formula; symmetry; case; method; remark; result; experimental value
KGdTe4; P4/nbm; -; r2SCAN meta-GGA; -; magnetization M 1.17 μ_B/atom; -
W2MoS2Se2Te2; P3m1; -3% (0001) biaxial strain; rev-vdW-DF2; -; "strain energy Es 28.45 meV per atom; average in-plane normal stress (+ tensile, − compressive) -7.257 GPa"; -
C6H6N4O2; P-1; -2% (100) biaxial strain; HISS; -; calculated minimum vertical band gap 4.685 eV; -
CaPdO3; P6_3/mmc; at 12 GPa; DFT-LDA; -; directional harmonic mean hole mass ⟨1/mh*⟩⁻¹ 1.814 mₑ; -
Mo2Ru3; I4/mmm; -; MACE-MPA-0 (machine-learned potential); without LO-TO splitting; top zone-centre optical mode 205 1/cm; -
Mn4CoPtNi4; P4/m; -; r2SCAN+rVV10; "not the ground state; doubtful: it relaxed to a cell whose proportions differ from the given one's by over 8%"; ΔHf -0.29 eV atom⁻¹; -
Nb8Ni3Pt; C2/m; -; vdW-DF2; -; average DOS within approximately ±0.4 eV of the Fermi level 0.847 states/eV per atom; -
C6Br4O6Ru2; C2/m; -; rVV10; -; V/N 19.3 Å3/atom; -
Ca2AsN3; Cmc2_1; -; HSE06 hybrid DFT; -; calculated minimum vertical band gap 4.051 eV; -
C2H6Hg2O6Se2; C2/c; at 6 GPa; HSE06+D3; -; calculated minimum vertical band gap 3.200 eV; -
Pt3Ge; I4/mcm; at 6 GPa; r2SCAN meta-GGA; -; V/N 14.9 Å3/atom; -
UPt2In; I4/mmm; +3% (001) biaxial strain, out-of-plane dimension fixed; DFT (PBEsol); -; "average DOS within approximately ±0.4 eV of the Fermi level 1.748 states/eV per atom; largest on-site spin moment 1.611 μ_B; strain energy Es 34.88 meV per atom; average in-plane normal stress (+ tensile, − compressive) 8.920 GPa"; -
HfNbV2N4; P4/mmm; -; HSE06 hybrid DFT; -; largest on-site spin moment 1.939 μ_B; -
PtSbS; P2_13; at 6 GPa; HSE06 hybrid DFT; -; calculated energy gap 0.00 eV; PtSbS (P213) at ambient pressure: band gap = 0 eV (a metal, no gap)
wolframite-type InVO4; P2/c; +1.6% biaxial strain in the (001) plane; r2SCAN meta-GGA; -; V/N 11.2 Å3/atom; unstrained InVO4 (Cmcm): volume = 13.53 Å³/atom (diffraction)
zinc-blende InP; -; -; HSE06 hybrid DFT; -; "calculated minimum vertical band gap 1.404 eV; directional harmonic mean hole mass ⟨1/mh*⟩⁻¹ 0.181 mₑ"; band gap = 1.35 eV (cubic (-43m)), hole mass = 0.4 m_e (averaged)
Rh5Ni3; Cmmm; -; MACE-MPA-0 (machine-learned potential); -; lowest zone-center optical phonon frequency (negative if imaginary) 85.58 1/cm; -
La2O3; Pnma; -; r2SCAN meta-GGA; -; V/N 15.8 Å3/atom; La2O3 (Ia-3): volume = 18.62 Å³/atom (diffraction)
FeRu2; I4/mmm; -; DFT (PBEsol); -; ΔHf 0.11 eV atom⁻¹; -
Mg2Sc2Ti; I4/mmm; -; TPSS; -; average DOS within approximately ±0.2 eV of the Fermi level 0.833 states/eV per atom; -
RbK2Cu3Sb2; R-3m; cell parameters taken from RbK2Cu3As2; r2SCAN meta-GGA; -; bulk modulus K 42 GPa; -
ordered In0.6Ga0.4P0.8As0.2; I-4m2; -; r2SCAN+D4; -; calculated minimum vertical band gap 1.013 eV; -
MnZn2WO6; P1; parallel magnetic moments; HSE06 hybrid DFT; -; magnetization M 0.50 μ_B/atom; -
Al4B3P3As4; R3m; -0.75% uniaxial strain along [0001]; DFT (PBEsol); -; average electron effective mass 0.33 mₑ; -